Calculated properties

Within PET-OMat-S (machine-learned potential), calcite-type InBO3 (space group R-3c) (+2% uniaxial strain along [1-100]) is found to have a volume of 11.0 Å³/atom. In the lab, unstrained InBO3 (R-3c) shows a volume of 10.36 Å³/atom (296 K, diffraction). HfV$_3$ (space group P4/nmm, tetragonal) was studied in DFT (PBEsol), where its volume equals 15.0 Å³/atom. MgCd$_2$HgTe$_4$ (space group P3m1, trigonal) (P3m1-ordered, unlike-pair fraction 40%) was studied in SevenNet-0 (machine-learned potential), where its volume equals 36.1 Å³/atom. Within HSE12s, TiW5 (space group C2/m) is found to have a volume of 15.7 Å³/atom. RuCo3Cu (space group R3m) was studied in DFT (PBEsol), where its volume equals 11.3 Å³/atom. PbHgSe2 (space group Amm2) was studied in r2SCAN+rVV10, where its volume equals 26.3 Å³/atom. CaZn$_2$S$_3$ (space group C2/m, monoclinic) was studied in PET-OMat-S (machine-learned potential), where its volume equals 19.0 Å³/atom. Ba$_2$La$_2$CuAgO$_8$ (space group Amm2, orthorhombic) was studied in DFT (PBEsol), where its volume equals 14.4 Å³/atom. MgHfRh₄Zn₂ (space group P4/mmm) was studied in DFT (PBEsol), where its volume equals 14.4 Å³/atom. beta-Mg$_2$Si (uniaxial strain ∥ [111]: +1.6%) was studied in PET-MAD-S 1.6 (machine-learned potential), where its volume equals 21.4 Å³/atom. Experimentally, unstrained Mg2Si (Fm-3m) has a volume of 21.22 Å³/atom (diffraction). Within DFT (PBEsol), Ba$_3$ZnSe$_4$ (space group R$\bar{3}$c, rhombohedral) is found to have a volume of 31.3 Å³/atom. Within Stillinger-Weber (force field), Hg$_3$Cd$_2$S$_5$ (space group R3m, rhombohedral) is found to have a volume of 25.0 Å³/atom. Within vdW-DF2, PtPdLiGa (space group P4mm, tetragonal) is found to have a volume of 15.6 Å³/atom. Within r2SCAN meta-GGA, Pb3HgTe4 (space group P1) is found to have a volume of 34.8 Å³/atom. Hf6CuGa2 (space group P-62m) was studied in r2SCAN meta-GGA, where its volume equals 19.3 Å³/atom. Within SevenNet-l3i5 (machine-learned potential), Li2UO4 (space group Cmmm) is found to have a volume of 13.3 Å³/atom. When Li2UO4 (Pnma) is measured, the volume is 11.73 Å³/atom (diffraction). Within HSE06 hybrid DFT, cubic LaNiO$_3$ is found to have a volume of 10.9 Å³/atom. In experiments on LaNiO3 (R-3c), the volume is 11.25 Å³/atom (diffraction). Cd$_2$Ta$_3$O$_8$ (space group C2/m, monoclinic) was studied in DFT (PBEsol), where its volume equals 13.2 Å³/atom. BaAl$_2$SnO$_6$ (space group P4/mmm, tetragonal) (8 GPa) was studied in r2SCAN meta-GGA, where its volume equals 10.2 Å³/atom. Within DFT (PBEsol), YSc2In2N5 (space group R3m) (+0.75% uniaxial strain along [0001]) is found to have a volume of 12.4 Å³/atom. Within r2SCAN meta-GGA, Cr$_3$Ni (space group Pm$\bar{3}$n, cubic) ((001) plane strained biaxially by -1%) is found to have a volume of 10.9 Å³/atom. HfZr2GeO8 (space group Cmmm) was studied in MACE-MPA-0 (machine-learned potential), where its volume equals 12.3 Å³/atom. Within DFT (PBEsol), CuCoC4N4Se4 (space group I-4) is found to have a volume of 21.1 Å³/atom. Ge$_4$STe$_3$ (space group R3m, rhombohedral) ((0001) plane strained biaxially by +0.5%) was studied in SevenNet-0 (machine-learned potential), where its volume equals 27.8 Å³/atom. Within DFT (PBEsol), W$_2$Si$_3$C$_5$ (space group Imm2, orthorhombic) (uniaxial strain ∥ [010]: +1.5%) is found to have a volume of 11.5 Å³/atom. Within MACE-MPA-0 (machine-learned potential), rock salt NpAs is found to have a volume of 24.6 Å³/atom. Experimentally, it has a volume of 24.67 Å³/atom (diffraction). Within r2SCAN meta-GGA, NbIrCuAl (space group P4$_2$/mmc, tetragonal) is found to have a volume of 14.7 Å³/atom. PdRh$_3$Ni$_4$As$_2$P$_2$ (space group Fmm2, orthorhombic) was studied in r2SCAN meta-GGA, where its volume equals 12.7 Å³/atom. Within SevenNet-l3i5 (machine-learned potential), BaCa2Hg4 (space group Immm) is found to have a volume of 31.9 Å³/atom. Within r2SCAN+rVV10, CrMoCN (space group P3m1, trigonal) ((0001) plane strained biaxially by -2%) is found to have a volume of 8.9 Å³/atom. Within r2SCAN meta-GGA, HfZr$_3$Ni$_2$Ge$_2$Si$_2$ (space group Cm, monoclinic) is found to have a volume of 16.2 Å³/atom. YHfGe (space group P4/nmm, tetragonal) was studied in MACE-MPA-0 (machine-learned potential), where its volume equals 22.8 Å³/atom.